Calculated properties

orthorhombic CdHg4STe4 in Imm2, (100) facet, 9.0 Å film by HSE12s => calculated minimum vertical band gap 1.492 eV
rhombohedral InGa2Al4N7 in R3m, C atom occupying a N lattice site (C(N)) (site 5 of 7), 1 in 21 by r²SCAN (remark: doubtful: the moment doesn't fit the electron count, so bands are partly filled on this k-mesh) => net spin magnetic moment per cell 0.750 μB, maximum local spin moment 0.291 μB
monoclinic La6Ru2Zn in C2/m, Al atom occupying a Zn lattice site (Al(Zn)), 1 in 4 by PET-OMat-S (machine-learned potential) => energy of substitution -0.03 eV
tetragonal CaRu2As2 in I4/mmm, Sn atom occupying an As lattice site (Sn(As)), 1 in 10 by PET-OMAD-S (machine-learned potential) => energy of substitution 0.97 eV
orthorhombic La2Cu2O5 in Pbam, W atom occupying a La lattice site (W(La)), 1 in 8 by r²SCAN => atomic volume change ΔΩ/Ω0 3.710 %
cubic MgCd3Te4 in Pm-3m by PBEsol+SOC => calculated energy gap 0.00 eV
orthorhombic HfTi3Ni2Si4 in Amm2 by r²SCAN => B0 170 GPa
H3CdSI3 in P1 by LDA (remark: doubtful) => hole effective mass mh* harmonically averaged over directions 0.898 m₀
TiMo3Ga2C2 in P3m1, Nb substituting for Mo (site 2 of 3), 1 in 12 by r²SCAN => electronic DOS in a window of about ±0.4 eV centered on the Fermi energy 0.469 states/eV per atom
tetragonal NdIr2Ge2 in P4/nmm by GGA-PBEsol => magnetization M 0.04 Bohr magnetons per atom
hexagonal Ti5Co3 in P6_3/mcm, neutral Ti vacancy (V(Ti)) (8-fold site), 32-atom cell, Co-rich by TM (remark: doubtful: it includes the strain energy of another functional's geometry) => E_f 1.26 eV
MgGeO3, (110) film, about 8 Å thick by r2SCAN-L => VBM depth below vacuum 6.23 eV
tetragonal CsKMg2As2 in P4mm by HSE => hole effective mass mh* harmonically averaged over directions 0.606 m₀, Voigt–Reuss–Hill shear modulus 14.60 GPa, Young's modulus E in the Hill approximation 35.14 GPa, single-crystal elastic constant C11 63.17 GPa, single-crystal elastic constant C12 6.65 GPa, single-crystal elastic constant C13 10.80 GPa
AlB2-type MgB2 in P6/mmm by GGA-PBEsol => mean atomic volume 9.5 Å^3/atom [experimental value: volume = 9.68 Å³/atom (diffraction)]
tetragonal Ba2Mg4Sn3Bi in P-4m2, neutral Sn vacancy (V(Sn)) (5-fold site), 30-atom cell by GGA-PBEsol (remark: doubtful) => electronic DOS in a window of about ±0.4 eV centered on the Fermi energy 0.322 states/eV per atom
trigonal GaAl2P3 in P31m by HSE => calculated largest eigenvalue gap in the neighborhood of the Fermi level 2.447 eV, calculated energy gap between occupied and unoccupied states 2.447 eV